{"formula": "YbNiGe", "sg": "Pnma", "xc": "DFT (r2SCAN)", "ΔEf [eV per atom]": -0.70}
{"formula": "PbMnO2", "sg": "Pnma", "case": "double counting: following, kelvin: 600", "xc": "PBEsol+DMFT at 600 K, paramagnetic", "paramagnetic DFT+DMFT gap [eV]": 2.5, "largest long-lived local moment of the paramagnet along a single axis from dynamical mean-field theory [μ_B]": 4.8, "max. local √⟨m_z²⟩ (DMFT) [μ_B]": 4.82}
{"formula": "Mn4H9", "sg": "R-3m", "xc": "DFT (r2SCAN)", "average volume per atom [Å³/atom]": 6.2}
{"formula": "LiCuSc2Se4", "sg": "R-3m", "xc": "r²SCAN+rVV10", "calculated energy band gap [eV]": 0.73}
{"formula": "Nb3S7", "sg": "P-6", "xc": "DFT (r2SCAN)", "ΔEf [eV per atom]": -0.94}
{"formula": "Ce2Ru5Si4", "sg": "Fmmm", "xc": "DFT (r2SCAN)", "calculated energy band gap [eV]": 0.00}
{"formula": "KRuF6", "sg": "R-3m", "xc": "r²SCAN+rVV10", "magnetic moment [μ_B/atom]": 0.00}
{"formula": "POBr3", "sg": "Pnma", "xc": "r²SCAN+D4", "lattice energy (E_latt) [kJ/mol]": 59.5, "lattice energy E_latt excluding the dispersion term [kJ/mol]": 28.2}
{"formula": "RbGdSe2", "sg": "R-3m", "xc": "DFT (PBE)", "magnetic moment [μ_B/atom]": 0.00}
{"formula": "TlInBrCl", "sg": "P21/m", "xc": "DFT (r2SCAN)", "ε_elec from r2SCAN": 5.81}
{"formula": "Cs2MgF4", "sg": "I4/mmm", "xc": "r²SCAN0", "average volume per atom [Å³/atom]": 18.1}
{"formula": "MnAs", "sg": "Fm-3m", "xc": "DFT (r2SCAN)", "average volume per atom [Å³/atom]": 17.9, "lab value": "MnAs (Pnma): volume 16.73 Å³/atom (diffraction)"}